## Al₂O₆TiY [#155]
PBE results
N(E) within ~0.2 eV of EF: 0.272 states/eV per atom
spin polarization near EF: 100 %
maximum local spin moment: 0.833 Bohr magnetons

## Rb2AgSbBr6 [Fm-3m], on the lattice of K2AgSbBr6
r2SCAN results
hole effective mass (harmonic mean over directions): 0.332 m_0

## Ge₂NbSi₂Ti₃ [#47], -0.75% uniaxial deformation along [001]
PBE results
cell parameter a: 3.655 angstrom
b-axis lattice constant: 4.608 angstrom
lattice parameter c: 7.477 angstrom
ρ: 5.774 g/cm^3
mean distance to the closest neighbouring atom: 2.607 angstrom
minimum first-shell coordination distance d_min of Ge: 2.610 angstrom

## Br₆ScV [#162], -1% uniaxial deformation along [11̄00]
rVV10 results
mean ε_trans: 0.216 %

## PbMgSSe [P-6m2]
PET-OMAD-S (machine-learned potential) results
remark: doubtful: it includes the strain energy of another functional's geometry
enthalpy of formation: -0.7 eV per atom

## NaGdTi2O6 [Pmn21]
PBE+U results
total magnetic moment per atom: 0.7 μB/atom

## GeIr₂Pt₂Si₃ [#6]
WC results
theoretical bandgap: 0.0 eV

## NbS₃TeW [#156], (0001) biaxial strain, ε = -1.5%
PBE+D3(BJ) results
lattice strain perpendicular to the (0001) planes: 0.903 %

## ORb₂S₃Y₂ [#6]
MACE-MPA-0 (machine-learned potential) results
enthalpy of formation: -2.0 eV per atom

## IMgPZn [#156], (0001) biaxial strain, ε = +1.6%
PBEsol results
lowest optical phonon frequency at Γ (imaginary shown as negative): 59.39 cm-1

## CdMgSe₄Zn₂ [#6]
rSCAN results
remark: doubtful: it includes the strain energy of another functional's geometry
enthalpy of formation: -1.0 eV per atom

## B1 PbTe
PBEsol results
mean atomic volume: 33 Å3/atom
measured: volume 33.60 Å³/atom (diffraction)

## Ge3SiO8 [R-3]
r2SCAN+D3(BJ) results
theoretical direct band gap: 2.352 eV

## BiInN₄Sc₂ [#123]
PBEsol results
enthalpy of formation: -0.7 eV per atom

## AsBiFe₂O₆ [#146], (0001) biaxial strain, ε = +2%
PET-OMat-S (machine-learned potential) results
mean atomic volume: 14 Å3/atom

## CaO₆Ru₂Sr [#38], -1% uniaxial deformation along [010]
PBEsol results
cell parameter a: 7.319 angstrom
b-axis lattice constant: 3.149 angstrom
lattice parameter c: 9.846 angstrom
ρ: 6.232 g/cm^3
mean distance to the closest neighbouring atom: 2.064 angstrom
minimum first-shell coordination distance d_min of O: 1.934 angstrom

## H₃Mg₃N [#221]
LDA results
remark: without LO-TO splitting
top zone-centre optical mode: 1042 cm-1

## C₂GeSn₃ [#119], +2% uniaxial deformation along [110]
PBE+D3(BJ) results
remark: doubtful
N(E) within ~0.2 eV of EF: 0.085 states/eV per atom

## In₃N₇Sc₄ [#166], (0001) biaxial strain, ε = +1%
PBEsol results
theoretical direct band gap: 1.619 eV

## S₃TeZn₄ [#156]
PBEsol results
elastic tensor component C33: 131.4 GPa
elastic tensor component C44: 25.07 GPa
Poisson's ratio (Voigt–Reuss–Hill average): 0.305
longitudinal wave velocity of the polycrystalline aggregate: 4.804 km/s
vt (polycrystal): 2.545 km/s
Debye temperature derived from elastic moduli: 305.6 K

## B₅GaN₃P₃ [#187]
RPBE results
theoretical bandgap: 0.7 eV

## In2AlAs3 [Cc], -1% biaxial strain in the (010) plane
PBEsol results
mean atomic volume: 26 Å3/atom

## Sc2O2Se [I4/mmm], at 15 GPa
PBEsol results
average electron effective mass: 3.64 m_0

## FeNNa [#186], (101̄0) biaxial strain, ε = -0.5%
PET-OMat-S+D3(BJ) (machine-learned potential) results
strain energy Es: 0.153 meV per atom
mean in-plane stress (negative in compression): -0.505 GPa